First-principles data

Calculations on Sn4GeSi3 [Pmm2] ((010) biaxial strain, ε = -2.4%) with DFT-r2SCAN yield a cell volume per atom of 27 Å3/atom.

With r2SCAN+rVV10, we obtain for mackinawite (iron(II) sulfide) a cell volume per atom of 16 Å3/atom. Measurements on it find a volume of 16.98 Å³/atom (diffraction).

With SevenNet-l3i5+D3(BJ) (machine-learned potential), we obtain for Sr2ScNbO6 [P4/mmm] a cell volume per atom of 14 Å3/atom.

Calculations on WRe3S4Te4 [R3m] with PET-MAD-S 1.6 (machine-learned potential) (remark: without LO-TO splitting) yield a highest Γ-point phonon frequency of 398 cm-1.

With DFT (LDA), we obtain for MnAu2 [I4/mmm] (using the BeAu2 cell parameters) a magnetic moment of 1.2 μB per atom. In the lab, unstrained MnAu2 (tetragonal, I4/mmm) shows a saturation moment per atom of 1.13 μB (in a saturating field, field-induced ferromagnetic state, fields up to 300 kOe, pulsed-field magnetization).

Calculations on Ge3Sn2SiN8 [Pm] (uniaxially strained by +2% along [100]) with DFT-PBEsol yield a CBM effective mass of 0.23 m_e.

With SevenNet-0 (machine-learned potential), we obtain for Pb3LaTa3O12 [R3m] a formation enthalpy of -2.5 eV atom⁻¹.

Calculations on SiGe [R-3m] with DFT-PBE yield a cell volume per atom of 22 Å3/atom.

Calculations on Ba3SrO4 [Pm-3m] (uniaxially strained by +1.5% along [001]) with DFT-PBE yield a calculated smallest direct gap of 2.176 eV.

Calculations on HfWN2 [P-6m2] ((10-10) biaxial strain, ε = +2%) with DFT (LDA) yield a cell volume per atom of 11 Å3/atom.

Calculations on Ce2ZrO6 [Immm] with DFT-PBE yield a cell volume per atom of 13 Å3/atom.

Calculations on Ag4CuPdIn2 [Pmm2] with vdW-DF-C09 yield a formation enthalpy of -0.1 eV atom⁻¹.

Calculations on ZnAlPS [R3m] (using the ZnGaPS cell parameters) with DFT-PBEsol yield a nearest-neighbor distance averaged over all atoms of 2.314 Å and an average distance from the Al site to its 4 nearest neighbors of 2.328 Å.

With DFT-PBE, we obtain for ZrTaF6 [Fm-3m] (on the lattice of ZrVF6) a density of states within about 0.2 eV of the Fermi energy of 0.787 states/eV per atom, an elastic stiffness constant C11 of 319.1 GPa, an elastic stiffness constant C12 of 29.08 GPa and an elastic stiffness constant C44 of -14.18 GPa.

Calculations on ZrSn3S8 [R-3m] (uniaxially strained by +0.8% along [0001]) with r2SCAN+D3(BJ)-ATM (remark: without LO-TO splitting) yield a highest Γ-point phonon frequency of 335 cm-1.

With DFT-PBEsol, we obtain for NbV4Si3 [I4/mcm] a formation enthalpy of -0.6 eV atom⁻¹.

Calculations on tetragonal WSi2 [I4/mmm] (-1.5% biaxial strain in the (100) plane) with MACE-MPA-0 (machine-learned potential) yield an elastic strain energy of 12.48 meV per atom and an average in-plane stress (tensile positive) of -9.980 GPa.

Calculations on NbWS2Se2 [P3m1] with PBE+D3(BJ) yield a cell volume per atom of 19 Å3/atom.

Calculations on InGa3O6 [Cm] with DFT-PBEsol yield a cell volume per atom of 12 Å3/atom.

Calculations on 3R-copper aluminum oxide ((0001) biaxial strain, ε = +1.2%) with DFT-PBE yield a lattice parameter a of 2.917 Å, a c-axis lattice parameter of 17.05 Å, a density of 4.858 g/cm3, a nearest-neighbor distance averaged over all atoms of 1.897 Å, a shortest Al nearest-neighbour distance of 1.938 Å and a longest Al bond length in the first coordination shell of 1.938 Å. In experiments on unstrained CuAlO2 (CsCl2I type, R-3m), a = 2.87, c = 16.98 Å. In experiments on unstrained CuAlO2 (rhombohedral, R-3m), the density is 5.104 g/cm³ (X-ray).

With DFT-PBEsol, we obtain for Sn2HfZrO6 [P4/mmm] (remark: doubtful) a CBM effective mass of 0.24 m_e.

With DFT-r2SCAN, we obtain for PdNi3GeSi3 [Pm] a density of 7.014 g/cm3, a nearest-neighbor distance averaged over all atoms of 2.308 Å, a lattice parameter a of 5.299 Å, a cell length b of 3.373 Å, a c-axis lattice parameter of 5.821 Å and a conventional unit cell angle β of 90.48 °.

With DFT-r2SCAN, we obtain for HfO2 [P42/nmc] a static k value of 116. Experimentally, HfO2 (phase not stated) has a static permittivity of 24.

With DFT-PBEsol, we obtain for Cd5S2Se2Te [I-4m2] (uniaxially strained by -1.5% along [001]) a mean lateral strain ε_lat of 0.615 %.

Calculations on Cd2SnGeO6 [R3] with DFT-PBE yield a CBM effective mass of 0.14 m_e.

With DFT-PBEsol, we obtain for Ti2HfMoC4 [C2/m] (uniaxially strained by -1.2% along [010]) a cell volume per atom of 10 Å3/atom.

With DFT-r2SCAN, we obtain for cadmium selenide (CdSe) [P6_3/mmc] a lowest ω_opt(Γ) (< 0 if imaginary) of 57.17 cm-1.

With mBJ, we obtain for YSc2GaN4 [I4/mmm] a CBM effective mass of 0.43 m_e.

With DFT-PBEsol, we obtain for wurtzite magnesium sulfide a Hill shear modulus of 16.85 GPa, an E_VRH of 45.90 GPa, an elastic stiffness constant C11 of 81.03 GPa, an elastic stiffness constant C12 of 48.01 GPa and an elastic stiffness constant C13 of 43.43 GPa.

Calculations on titanium nitride (TiN) [P6_3/mmc] with PET-OMat-S (machine-learned potential) yield a cell volume per atom of 11 Å3/atom. Measurements on TiN (Fm-3m) find a volume of 9.51 Å³/atom (diffraction).

Calculations on rocksalt hafnium carbide [Fm-3m] with SevenNet-l3i5 (machine-learned potential) yield a Hill shear modulus of 173.3 GPa, an E_VRH of 419.6 GPa, an elastic stiffness constant C11 of 501.9 GPa, an elastic stiffness constant C12 of 111.5 GPa, an elastic stiffness constant C44 of 160.1 GPa and a ν (Hill average) of 0.211. Measurements on it find a shear modulus of 193 GPa (B1 NaCl), a Young's modulus of 420 GPa (rocksalt, 298 K), a C11 of 500 GPa (B1 NaCl, 298 K), a C12 of 114 GPa (B1 NaCl, 298 K), a C44 of 180 GPa and a Poisson's ratio of 0.18 (cubic).

Calculations on TiSi2O6 [C222] ((100) biaxial strain, ε = +2.4%) with DFT-PBE (remark: doubtful) yield a CBM effective mass of 2.60 m_e.